Calculated properties

compound	symmetry	case	method	result	measured
AlB12C6N10	Amm2, orthorhombic	-	r2SCAN meta-GGA	modulus of elasticity in shear 87 GPa; Young's modulus E 209 GPa	-
emplectite BiCuS2	-	-	r²SCAN+D4	computed smallest direct gap 0.90 eV	band gap 1.65 eV
CsBe6Si9P15	C2/m, monoclinic	-	r²SCAN+rVV10	volume per atom 18 Å³/atom	-
Ti6PdAu	P4/mmm, tetragonal	-	r2SCAN meta-GGA	computed band gap 0.0 eV	-
NaPtAsSeS	P21	-	rev-vdW-DF2	net spin moment 0.0 Bohr magnetons per atom	-
CaZnSiO4	Pnma	ion: Mn2+	a hybrid's calculation of manganese's light (HSE06 ΔSCF on r²SCAN+U's structure, scaled to measurement)	luminescence energy of divalent manganese 1.75 eV	-
W4B3	C2/m	(112) surface	r2SCAN meta-GGA	work function 4.6 eV	-
(11-23) LiAl2SbO6 surface	R3, rhombohedral	-	r2SCAN meta-GGA	surface energy γ 1.5 J m-2	-
Ca2CdO3	C2/m, monoclinic	-	r²SCAN+rVV10	modulus of elasticity in shear 69 GPa; Young's modulus E 177 GPa	-
(0001) MoIr5Pt2 surface	R-3m, rhombohedral	-	r2SCAN meta-GGA	surface energy γ 1.5 J m-2	-
wurtzite AlP	P63mc, hexagonal	-	evGW0	computed band gap 3.1 eV	AlP (F-43m): band gap 2.5 eV (0 K)
(0001) SnGe2 surface	P-3m1, trigonal	-	r2SCAN meta-GGA	surface energy γ 0.9 J m-2	-
MgNiGa2	Cmcm, orthorhombic	-	r²SCAN+rVV10	bulk modulus 99 GPa	-
BeB12H10	C2/c, monoclinic	-	HSE06 hybrid DFT	computed smallest direct gap 5.53 eV	-
GeSb(PO4)3	R-3, rhombohedral	-	r2SCAN meta-GGA	modulus of elasticity in shear 59 GPa; Young's modulus E 142 GPa	-
Y2SbO2	I4/mmm, tetragonal	-	r2SCAN meta-GGA	ρ_calc 5.61 g/cm^3; signed distance to the hull of all other phases (positive above) -20 meV atom⁻¹; cohesive energy of the solid 6.27 eV atom⁻¹; N(E_F) 0.13 per eV per atom	-
YSb(BF4)2F6	C2221	-	r2SCAN meta-GGA	net spin moment 0.0 Bohr magnetons per atom	-
theta-Al2O3	C2/m, monoclinic	-	HSE06 hybrid DFT	E_form -3.1 eV atom⁻¹	Al2O3 (α, R-3c): formation enthalpy -1675.7 kJ/mol
FeAlN2	P3m1, trigonal	-	r2SCAN meta-GGA	maximum local magnetic moment 3.31 Bohr magnetons; μ_0M_s 0.00 T; lowest energy among non-FM spin configurations, referenced to FM -574 meV per magnetic atom	-
Sr3Ni2O6	R-3c	-	r2SCAN meta-GGA	volume per atom 13 Å³/atom	-
beta-SnSe	-	-	vdW-DF3-opt2	E_form -0.5 eV atom⁻¹	formation enthalpy -94.5 kJ/mol (β, 298 K)
LiInZr2S6	I41/amd, tetragonal	-	r²SCAN+rVV10	ρ_calc 3.70 g/cm^3; signed distance to the hull of all other phases (positive above) 27 meV atom⁻¹; cohesive energy of the solid 4.97 eV atom⁻¹	-
NaBa4Lu3H6O6	R-3, rhombohedral	-	DD-RSH-CAM with spin-orbit coupling	computed DD-RSH-CAM minimum direct gap minus fundamental gap 0.07 eV	-
LiZnGeO2(BO3)	Pbam, orthorhombic	-	r2SCAN meta-GGA	modulus of elasticity in shear 75 GPa; Young's modulus E 194 GPa	-
ilmenite-type NiTiO3	-	-	r2SCAN meta-GGA	area-averaged γ of the equilibrium crystal shape (ECS) 1.23 J m-2; flatness of the equilibrium crystal habit 1.42; elongation of the equilibrium morphology 1; equilibrium morphology sphericity 0.92; formation energy E_f of 5 nm NPs -2.376 eV atom⁻¹	-
HfNi4As2	P42/mnm	(221) surface, no spin	r2SCAN meta-GGA	surface energy γ 1.5 J m-2	-
Cs2AgYCl6	Fm-3m, cubic	-	r²SCAN+rVV10	E_form -2.2 eV atom⁻¹	-
Ba2MgS3	Pnma	-	r2SCAN meta-GGA	net spin moment 0.0 Bohr magnetons per atom	-
(001) TiV4WAg2 surface	P4/nmm, tetragonal	slab: large	learned potential, on a structure that it relaxed and DFT didn't	ΔE_O* (MLFF energy and relaxation, not DFT-relaxed) 0.35 eV	-
PdSn4	P3121, trigonal	-	r2SCAN meta-GGA	bulk modulus 67 GPa	PdSn4 (Ccce): bulk modulus 89 GPa (powder)
(112) Sr3Be2ZnSi3 surface	Cmcm, orthorhombic	-	r2SCAN meta-GGA	work function 3.2 eV	-
YBCO (Ba2YCu3O7)	-	-	r2SCAN meta-GGA	ρ_calc 6.43 g/cm^3; cohesive energy of the solid 5.12 eV atom⁻¹; N(E_F) 0.194 per eV per atom	density 6.38 g/cm³ (theoretical (fully dense) density)